## CoNi3Pt2 (space group P-3m1)
r²SCAN results
formation enthalpy: 0.0 eV per atom

## tetragonal Na3SbS4 (space group P-421c)
r²SCAN results
volume: 23 A^3/atom
measured: volume = 23.39 Å³/atom (diffraction)

## dicalcium nitride hydride(101) slab (space group Pnma)
r²SCAN results
Ead (intact CH4, r2SCAN): -0.16 eV

## CuPSe2 (space group P21/c)
HSE06 results
calculated electronic band gap: 1.0 eV

## scheelite-type zirconium(IV) silicate
r²SCAN results
mass per unit volume: 5.15 g cm⁻³
E_hull (compound itself excluded from the hull): 69 meV atom⁻¹
cohesive energy: 6.97 eV per atom
measured: density = 5.16 g/cm³ (reidite, scheelite type)

## Yb3SiO (space group Pnma), (100) surface
r2SCAN+rVV10 results
workfunction: 2.7 eV

## Ba6RuSn2(111) slab (space group Fm-3m)
r2SCAN+rVV10 results
workfunction: 2.6 eV

## CsSn7Se14 (space group R-3)
r2SCAN+rVV10 results
net magnetic moment μ: 0.0 μB/atom

## Ta2ReAu (space group P4/nmm)
r²SCAN results
shear modulus: 100 GPa
Young's modulus E: 265 GPa

## Ta4GeC2Sb2 (space group P-6m2)
r²SCAN results
formation enthalpy: -0.4 eV per atom

## WAs2O7 (space group C2)
r2SCAN+U results
remark: the crystal is unstable
decomposition energy per O2 released: 1.08 eV per molecule

## PtGe3O8 (space group C2/m)
PBEsol results
bulk elastic modulus: 232 GPa

## Hf6Hg4C5 (space group P-3m1)
PBEsol results
mass per unit volume: 13.29 g cm⁻³
E_hull (compound itself excluded from the hull): 10 meV atom⁻¹
N(EF): 0.18 per eV per atom

## Al5Si18C20PN4(110) slab (space group Pm)
r²SCAN results
remark: may be polar
surface energy: 3.1 J/m2

## TlInTeO6 (space group P321)
r2SCAN+rVV10 results
volume: 13 A^3/atom

## Al3Ge2 (space group P4_132)
r²SCAN results
mass per unit volume: 4.13 g cm⁻³
E_hull (compound itself excluded from the hull): 296 meV atom⁻¹
cohesive energy: 3.41 eV per atom
N(EF): 0.40 per eV per atom

## ZrSi2 (space group Cmcm)
r²SCAN results
bulk elastic modulus: 131 GPa

## AgGa4As3Se2 (space group I-4m2)
r2SCAN+rVV10 results
mass per unit volume: 5.48 g cm⁻³
E_hull (compound itself excluded from the hull): 14 meV atom⁻¹
cohesive energy: 3.44 eV per atom

## Hf2Ti4HgC4Cl3 (space group P-3m1)
PBEsol results
mass per unit volume: 6.89 g cm⁻³
E_hull (compound itself excluded from the hull): 28 meV atom⁻¹
N(EF): 0.25 per eV per atom

## CsYIr4Ge2Si2 (space group P4/mmm)
r²SCAN results
bulk elastic modulus: 74 GPa

## NaRuO4 (space group I41/a)
r²SCAN results
net magnetic moment μ: 0.0 μB/atom

## Ca2TiO4 (space group I4/mmm)
r2SCAN+rVV10 results
bulk elastic modulus: 159 GPa

## CsAgHg2Si2Te6 (space group P-1)
r2SCAN+rVV10 results
shear modulus: 7 GPa
Young's modulus E: 20 GPa

## CaIrIn4 (space group Pmma)
r²SCAN results
volume: 23 A^3/atom

## Cs2Ba4Hf3Ta2O16 (space group I4/mmm)
r²SCAN results
volume: 15 A^3/atom

## Mg5Rh2Pd (space group P4mm)
r²SCAN results
volume: 17 A^3/atom

## Ba4Sc2Zr2O11 (space group P4/mmm)
r²SCAN results
bulk elastic modulus: 135 GPa

## SrMg23O24 (space group Fmmm)
HSE06 results
mass per unit volume: 3.70 g cm⁻³
E_hull (compound itself excluded from the hull): 55 meV atom⁻¹

## Ba6Mg23 (space group Fm-3m)
PBEsol results
remark: the magnetic order is undecided
net magnetic moment μ: 0.0 μB/atom

## Cr3Mo2O12 (space group Pbcn)
r²SCAN results
net magnetic moment μ: 0.0 μB/atom

## pyrochlore lead pyrotantalate
r2SCAN+rVV10 results
bulk elastic modulus: 176 GPa

## ZrGa2-type TiAl2(100) slab
r²SCAN results
surface energy: 1.7 J/m2